Calculated properties

SrRhN [P4$_2$/mmc, No. 131] | r2SCAN+rVV10 | volume: 18.2 Å³/atom
Pb$_2$(BO$_3$)(NO$_3$) [P3, No. 143] | r2SCAN+rVV10 | volume: 15.0 Å³/atom
NaHgPO$_4$ [Cmcm, No. 63] | r2SCAN meta-GGA | volume: 12.9 Å³/atom
mercuric bromide [R$\bar{3}$m, No. 166] | r2SCAN+D4 | volume: 30.1 Å³/atom; vs experiment: HgBr2 (Cmc21): volume 32.73 Å³/atom (diffraction)
thallium bismuth sulfide [Fd$\bar{3}$m, No. 227] | r2SCAN+rVV10 | volume: 26.5 Å³/atom; vs experiment: TlBiS2 (R-3m): volume 26.59 Å³/atom (295 K, diffraction)
SrMgTl$_2$ [Fm$\bar{3}$m, No. 225] | r2SCAN meta-GGA | volume: 28.3 Å³/atom
TeSe [P3$_1$21, No. 152] | optB86b-vdW | volume: 29.0 Å³/atom
HoPd2Pb [P63/mmc] | r2SCAN meta-GGA | volume: 20.3 Å³/atom
Li$_2$CeIBr$_5$ [Cm, No. 8] | r2SCAN+rVV10 | volume: 29.8 Å³/atom
NaMgAs [Pnma, No. 62] | HSE06+D3 | volume: 20.2 Å³/atom; vs experiment: NaMgAs (P4/nmm): volume 23.26 Å³/atom (diffraction)
hexagonal gadolinium hydroxide | r2SCAN meta-GGA | volume: 9.0 Å³/atom; vs experiment: volume 9.00 Å³/atom (diffraction)
K2MgV4O12 [P213] | r2SCAN meta-GGA | volume: 14.2 Å³/atom